HSE06@PBE gives a (110)-cut slab of indium(III) antimonide (thickness of about 9 Å, with substitution of the outermost Sb by As) an electron affinity of 3.88 eV.
GGA-PBE predicts that the cesium lithium chromate (1 1 0) surface (F-43m) (11.6 Å slab) (remark: doubtful) has an electron affinity of 3.78 eV.
PBE0@PBE predicts that the wurtzite cadmium sulphide (11-20) surface (P63mc) (8.3 Å slab) has an electron affinity of 3.63 eV. When CdS (P63mc) is measured, the electron affinity is 4.5 eV.
r²SCAN+rVV10 predicts that a 2D slab of WMoSTe3 (Cm) (layer count 3) (remark: doubtful) has an electron affinity of 4.80 eV.
LDA gives the β-ruthenium tetraphosphide (0 0 1) surface (18.8 Å slab) an electron affinity of 4.90 eV.
r²SCAN+rVV10 predicts that a 2D slab of LaYGeI2 (R3m) (layer count 2) (remark: doubtful) has an electron affinity of 4.72 eV.
r²SCAN predicts that a (1 0 0)-oriented surface of indium silver telluride (InAgTe2) (P-421m) (3.7 Å slab) has an electron affinity of 4.46 eV.
LDA predicts that a (11-20)-oriented surface of beryllium zinc oxide (BeZnO2) (P3m1) (8.9 Å slab) has an electron affinity of 3.51 eV.
r²SCAN+rVV10 gives a 2D slab of germanium(II) oxide (P4/nmm) (layer count 5) an electron affinity of 3.87 eV.
PBE+D3 predicts that a 2D slab of BiSbTe3 (R3m) (layer count 3) (remark: doubtful) has an electron affinity of 4.20 eV.
LDA predicts that a 2D slab of yttrium(III) chloride (C2/m) (layer count 2) has an electron affinity of 3.80 eV.
PBE0@PBE gives a 2D slab of SnGeSSe (P21/m) (layer count 2) an electron affinity of 3.31 eV.
PW91 gives a (10-10)-oriented surface of indium aluminum nitride (In5AlN6) (P31m) (5.2 Å slab) an electron affinity of 4.70 eV.
GGA-PBE gives a (11-20)-oriented surface of magnesium mercury zinc telluride (Mg2HgZn2Te5) (R3m) (4.5 Å slab) an electron affinity of 3.44 eV.
r²SCAN predicts that the (010) surface of monoclinic KO3Cl (P21/m) (5.6 Å film) has an electron affinity of 0.98 eV.
GGA-PBE gives the (010) surface of HfSnO4 (Cmmm) (13.8 Å film) an electron affinity of 5.62 eV.
r²SCAN gives the (10-10) surface of MgS (P63mc) (7.0 Å film) an electron affinity of 3.60 eV.
GGA-PBEsol gives a (0 1 0)-oriented surface of sodium lithium aluminum oxide (NaLiAl2O4) (C2/m) (4.3 Å slab) an electron affinity of 2.55 eV.
PBE+D3 gives a 2D slab of monoclinic indium monoselenide (layer count 4) an electron affinity of 4.15 eV. Measurements on InSe (layered, R3m) find an electron affinity of 4.45 eV (few layers).
GGA-PBEsol predicts that the (100) surface of HfO2 (P42/nmc) (8.9 Å film) has an electron affinity of 1.88 eV. Experimentally, HfO2 (phase not stated) has an electron affinity of 2.5 eV.
LDA predicts that the In3P2Sb (11-20) surface (P3m1) (6.6 Å slab) has an electron affinity of 4.70 eV.
GGA-PBE predicts that a 2D slab of hafnium disulphide has an electron affinity of 5.09 eV.
HSE06@PBE predicts that a sheet of WSSe (R3m) (3 layers) (remark: doubtful) has an electron affinity of 4.82 eV.
r²SCAN+SOC predicts that the ThCr2Si2-type BaZn2P2 (1 0 0) surface (5.9 Å slab) has an electron affinity of 3.54 eV.
HSE06@PBE gives the hexagonal gallium(III) phosphide (11-20) surface (5.7 Å slab) an electron affinity of 4.34 eV. In the lab, GaP (F-43m) shows an electron affinity of 3.8 eV.
GGA-PBE predicts that a (100)-cut slab of magnesium metasilicate (with a thickness of about 12 Å, orientation given in the ordered crystal's own axes) has an electron affinity of 3.10 eV.
GGA-PBE predicts that the Te5Se (1 0 0) surface (C2) (17.5 Å slab) has an electron affinity of 4.67 eV.
RPBE gives the tetragonal germania (1 0 0) surface (11.0 Å slab) an electron affinity of 5.89 eV.
r²SCAN gives the (11-20) surface of InBP2 (R3m) (5.4 Å film) an electron affinity of 4.06 eV.
HSE06@PBE predicts that a 2D slab of rhombohedral molybdenum disulphide (layer count 3) (remark: doubtful) has an electron affinity of 3.98 eV. In the lab, MoS2 (P63/mmc) shows an electron affinity of 4 eV.
r²SCAN+rVV10 gives a sheet of 1T-SnSe2 (P-3m1) (1 layer) an electron affinity of 5.26 eV. When SnSe2 (P-3m1) is measured, the electron affinity is 5.18 eV (n-type).
TPSS predicts that a 2D slab of hafnium zirconium sulfide (Hf4ZrS10) has an electron affinity of 5.17 eV.